Formula & Symmetry & System & experimental value & Theory & Result \\
\hline
PbInTi$_4$N$_2$ & No. 187 & -3.6% (0001) biaxial strain & - & GGA-PBEsol & density of states within about 0.2 eV of the Fermi energy 0.544 states/eV per atom; strain energy per atom 21.34 meV/atom; ⟨σ$_∥$⟩ (tension positive) -7.078 GPa \\
LiH$_3$N$_3$C$_3$S$_3$Cl & No. 160 & - & - & LDA & volume 14.9 Å³ per atom \\
FeSe & No. 194 & - & - & v2-sregTM & density of states within about 0.2 eV of the Fermi energy 1.002 states/eV per atom; average Fermi velocity 2.973 10⁵ m/s; electron spin polarization in an energy window around E$_F$ -37.18 %; maximum site-projected spin moment 2.071 μ_B \\
Au$_3$Ni$_3$Mo$_2$ & No. 59 & - & - & r²SCAN & density of states within about 0.4 eV of the Fermi energy 1.057 states/eV per atom \\
InAl4N2P3 & R3m & +2% biaxial strain in the (0001) plane & - & evGW0@r2SCAN & calculated minimum direct band gap 1.045 eV \\
Ni2Ag2In5Bi & P3m1 & +3% biaxial strain in the (0001) plane & - & HSE06 & calculated band gap E$_g$ 0.00 eV \\
Co$_2$Ta & No. 227 & -0.75% (001) biaxial strain & unstrained Co2Ta (Fd-3m): volume = 12.59 Å³/atom (diffraction) & PET-OMat-S (machine-learned potential) & volume 12.5 Å³ per atom \\
Hg$_4$MgSSe$_4$ & No. 160 & - & - & r²SCAN & ΔE$_f$ -0.47 eV/atom \\
C$_2$N$_4$O$_4$S$_3$ & No. 15 & -1% (001) biaxial strain & - & TM & calculated band gap E$_g$ 1.94 eV \\
WCl$_3$ & No. 221 & - & - & SevenNet-0 (machine-learned potential) & volume 29.7 Å³ per atom \\
CdAl$_5$Sr$_4$ & No. 38 & - & - & rMS-RPBEl & density of states within about 0.2 eV of the Fermi energy 0.603 states/eV per atom \\
Hf$_3$S$_4$SeTe & No. 156 & - & - & r2SCAN+D3(BJ) & volume 23.9 Å³ per atom \\